First-principles data

At the vdW-DF2 level, Ba2MgSbO6 in Fm-3m (remark: without LO-TO splitting) shows a top optical phonon of 613 cm-1. According to PBEsol, dolomite CaMgC2O6 in R-3 (remark: without LO-TO splitting) has a top optical phonon of 1442 cm-1. In the lab, it shows a highest zone-centre phonon of 1441 cm⁻¹ (295 K, Raman). According to Stillinger-Weber (force field), Hg4SSe3 in P3m1, No. 156 (remark: without LO-TO splitting) has a top optical phonon of 336 cm-1. According to HSE06, SbScSe in I4/mmm, No. 139 (remark: without LO-TO splitting) has a top optical phonon of 229 cm-1. According to optPBE-vdW, InNiPdSc in F-43m, No. 216 (remark: without LO-TO splitting) has a top optical phonon of 212 cm-1. At the rVV10 level, Hf3Se8Zr in P-3m1, No. 164 (1 GPa) (remark: without LO-TO splitting) shows a top optical phonon of 252 cm-1. According to LDA, GeRu in Pm-3m, No. 221 (remark: without LO-TO splitting) has a top optical phonon of 169 cm-1. At the r2SCAN level, Ba2Cu3Se5 in Cmmm, No. 65 (remark: without LO-TO splitting) shows a top optical phonon of 267 cm-1. At the PBEsol level, Y3SbBi2 in P-3m1 (remark: without LO-TO splitting) shows a top optical phonon of 174 cm-1. At the PET-MAD-S 1.6 (machine-learned potential) level, Ir7Sn in Fm-3m, No. 225 (remark: without LO-TO splitting) shows a top optical phonon of 223 cm-1. According to SevenNet-l3i5 (machine-learned potential), CoMo4Nb in Cmmm, No. 65 (remark: without LO-TO splitting) has a top optical phonon of 228 cm-1. At the PET-OMAD-S (machine-learned potential) level, CuPt2W in P4/mmm, No. 123 (ε_biax = -0.75% in the (100) plane) (remark: without LO-TO splitting) shows a top optical phonon of 218 cm-1. At the r2SCAN level, Ba2S4Si in Ama2, No. 40 (cell parameters taken from Sr2SiS4) (remark: without LO-TO splitting) shows a top optical phonon of 544 cm-1. According to PBEsol, Mo2Si in I4/mcm, No. 140 (strained +5.4% in shear between [100] and [001]) (remark: without LO-TO splitting) has a top optical phonon of 488 cm-1. At the PBEsol level, Al2Mo in Cmmm, No. 65 (remark: without LO-TO splitting) shows a top optical phonon of 412 cm-1. According to PET-OMat-S (machine-learned potential), CHf3N3Zr in P3m1, No. 156 (remark: without LO-TO splitting) has a top optical phonon of 674 cm-1. At the r2SCAN level, Y2B in R-3m (on the lattice of Y2C) (remark: without LO-TO splitting) shows a top optical phonon of 455 cm-1. At the r2SCAN level, AgCl2Rb in P4/nmm, No. 129 (remark: without LO-TO splitting) shows a top optical phonon of 234 cm-1. At the r2SCAN level, CoFeGe2Sc in I-4m2, No. 119 (ε_biax = -2.25% in the (001) plane) (remark: without LO-TO splitting) shows a top optical phonon of 355 cm-1. According to MACE-MPA-0 (machine-learned potential), AgMoPt2 in P4/mmm, No. 123 (remark: without LO-TO splitting) has a top optical phonon of 167 cm-1. At the N12 level, AlN2Sc in P4/mmm, No. 123 (ε_biax = +0.8% in the (001) plane) (remark: without LO-TO splitting) shows a top optical phonon of 634 cm-1. At the WC level, CrB-type BV (-2.4% [010] uniaxial strain) (remark: without LO-TO splitting) shows a top optical phonon of 798 cm-1. According to r2SCAN, KSTl in P3m1, No. 156 (remark: without LO-TO splitting) has a top optical phonon of 217 cm-1. According to r2SCAN, MgSiSr in Pnma, No. 62 (remark: without LO-TO splitting) has a top optical phonon of 282 cm-1. At the GFN1-xTB (tight binding) level, In5NP2As2 in R3m (at 3 GPa) (remark: without LO-TO splitting) shows a top optical phonon of 459 cm-1. According to PBEsol, wurtzite-kesterite Ag2S4SnZn ((001) in-plane biaxial strain of +1.5%, no out-of-plane cell relaxation) (remark: without LO-TO splitting) has a top optical phonon of 331 cm-1. At the PBEsol level, Y4Hf3ZrSb4 in C2/m (remark: without LO-TO splitting) shows a top optical phonon of 213 cm-1. At the PBEsol level, Ga5P2Sb3 in I-4m2, No. 119 (cell parameters taken from Al5P2Sb3) (remark: without LO-TO splitting) shows a top optical phonon of 324 cm-1. According to PBEsol, CsCuSe in Cmcm (+2.4% uniaxial strain along [100]) (remark: without LO-TO splitting) has a top optical phonon of 340 cm-1. At the PET-OMat-S (machine-learned potential) level, Ga3InP4 in Pm, No. 6 (1.5 GPa) (remark: without LO-TO splitting) shows a top optical phonon of 375 cm-1. At the PBEsol level, AgCuLa2 in P4/mmm, No. 123 (remark: without LO-TO splitting) shows a top optical phonon of 118 cm-1. At the SevenNet-0 (machine-learned potential) level, Nb2Ti2CN3 in P2/m (remark: without LO-TO splitting) shows a top optical phonon of 682 cm-1.